Task: estimate the DFT-PBEsol result for rhombohedral VWCP (R3m, No. 160).
Answer: ΔH_f -0.39 eV per atom

Q: What does DFT-PBEsol give for V (Im-3m) (-0.75% biaxial strain in the (110) plane) (remark: doubtful)?
A: The electron-phonon coupling strength λ is 1.595.
As measured, unstrained V (Im-3m) has an electron–phonon coupling constant of 0.6 (empirical, from tunnelling, Tc and specific heat).

Task: estimate the DFT-PBEsol result for SrGaGeH (P3m1).
Answer: volume per atom 18.6 A^3/atom

Q: What does PW91 give for PdAuSnSb (P3m1)?
A: The ΔH_f is -0.31 eV per atom.

Q: What does DFT-PBEsol give for cubic ordered Cs0.75Na0.25F (Pm-3m, No. 221) (remark: doubtful)?
A: The m_h* (harmonic average over directions) is 1.581 m0.

Q: What does DFT-PBEsol give for cubic GaB3P4 (P-43m, No. 215)?
A: The speed of sound (longitudinal, polycrystalline) is 9.122 km/s, the v_t (polycrystal) is 5.690 km/s and the θ_D from elastic constants is 783.9 K.

Q: What does DFT-PBEsol give for zinc-blende copper(I) chloride (F-43m, No. 216)?
A: The m_h* (harmonic average over directions) is 0.696 m0, the Hill shear modulus is 10.16 GPa, the E_Hill is 28.92 GPa, the second-order elastic constant C11 is 70.19 GPa, the second-order elastic constant C12 is 58.86 GPa and the second-order elastic constant C44 is 15.01 GPa.
Experimentally, CuCl (F-43m) has a hole mass of 2 m_e (from emission band temperature shift, exciton-electron collision emission), a shear modulus of 8.9 GPa, a Young's modulus of 24.8 GPa, a C11 of 45.4 GPa (sphalerite), a C12 of 36.3 GPa (sphalerite) and a C44 of 13.6 GPa (cubic, single crystal, 298 K).

Task: estimate the DFT-PBEsol result for rock-salt titanium nitride.
Answer: DOS within ~0.4 eV of E_F 0.398 states/eV per atom, Hill shear modulus 187.8 GPa, E_Hill 466.0 GPa, second-order elastic constant C11 606.4 GPa, second-order elastic constant C12 146.5 GPa and second-order elastic constant C44 163.9 GPa
When TiN (Fm-3m) is measured, the shear modulus is 176.2 GPa, the Young's modulus is 350 GPa, the C11 is 631 GPa (cubic), the C12 is 165 GPa (cubic) and the C44 is 163 GPa (cubic).

Task: estimate the MACE-MPA-0 (machine-learned potential) result for cubic lithium antimonide (Fm-3m, No. 225) (ε_[111] = -0.75%, uniaxial).
Answer: E(ε) − E(0) 0.307 meV/atom and uniaxial stress σ (positive in tension) -0.750 GPa

Task: estimate the PET-OMAD-S (machine-learned potential) result for tetragonal ordered Nb0.5Ta0.5Al (I4/mmm, No. 139).
Answer: lowest zone-center optical phonon frequency (negative if imaginary) 199.5 cm⁻¹

Q: What does DFT-r2SCAN give for TaNbC2 (P4/mmm) (remark: without LO-TO splitting)?
A: The highest optical phonon frequency at Γ is 609 cm⁻¹.

Q: What does DFT-r2SCAN give for body-centered cubic tungsten?
A: The volume per atom is 16.0 A^3/atom.
Experiment gives it a volume of 15.85 Å³/atom (298 K, diffraction).

Task: estimate the DFT-PBEsol result for layered LiRhO2 (R-3m).
Answer: D_calc 6.325 g/cm3, average nearest-neighbor distance ⟨d_NN⟩ 2.079 Å, unit cell dimension a 3.047 Å, c 13.89 Å and mean Li-site bond distance (CN = 6) 2.166 Å
Experiment gives it a = 3.018, c = 14.2 Å (powder).

Task: estimate the PET-OMAD-S (machine-learned potential) result for trigonal ordered Sc0.5Ga0.5N (P3m1, No. 156).
Answer: B_0 155 GPa

Task: estimate the DFT-r2SCAN result for C15 Pt2La (Fd-3m).
Answer: DOS within ~0.2 eV of E_F 0.357 states/eV per atom

Task: estimate the PET-OMAD-S (machine-learned potential) result for layered lithium cobalt oxide ((0001)-plane biaxial strain: +0.75%) (remark: without LO-TO splitting).
Answer: highest optical phonon frequency at Γ 589 cm⁻¹
In the lab, unstrained LiCoO2 (rhombohedral layered, R-3m) shows a highest zone-centre phonon of 595 cm⁻¹ (Raman spectroscopy).

Q: What does DFT (LDA) give for NaCl-type scandium antimonide?
A: The DOS within ~0.2 eV of E_F is 0.185 states/eV per atom and the mean carrier speed at the Fermi energy is 6.960 10⁵ m/s.

Task: estimate the PET-OMAD-S (machine-learned potential) result for ferroselite (iron diselenide).
Answer: volume per atom 15.9 A^3/atom
Measurements on FeSe2 (Pnnm) find a volume of 16.52 Å³/atom (198 K, diffraction).

Task: estimate the GW (G0W0 from PBEsol) result for cubic ZrPtGe (F-43m, No. 216) (under 12 GPa).
Answer: calculated lowest direct band-gap energy E_dir 2.489 eV

Task: estimate the DFT-PBE result for Hf2CN (P-3m1).
Answer: volume per atom 12.2 A^3/atom

Task: estimate the DFT-PBEsol result for tetragonal WTaNb2C4 (P4/mmm, No. 123) (using the HfTaNb2C4 cell parameters).
Answer: average nearest-neighbor distance ⟨d_NN⟩ 2.241 Å and mean W-site bond distance (CN = 6) 2.241 Å

Task: estimate the DFT-PBEsol result for hexagonal niobium carbide (P-6m2, No. 187).
Answer: D_calc 7.677 g/cm3, average nearest-neighbor distance ⟨d_NN⟩ 2.258 Å, unit cell dimension a 3.027 Å, c 2.859 Å and mean Nb-site bond distance (CN = 6) 2.258 Å
When NbC (fcc, Fm-3m) is measured, the density is 7.8 g/cm³ (pyrolytic deposit).

Task: estimate the optB88-vdW result for rhombohedral NaHgF2 (R-3m, No. 166).
Answer: calculated energy gap 0.00 eV

Q: What does DFT-PBEsol give for tetragonal NaAlGe (P4/nmm, No. 129) (remark: doubtful)?
A: The Drude plasma frequency for light polarized along c is 0.437 eV and the ρλ figure of merit for c-axis transport is 464.2 10⁻¹⁶ Ω m².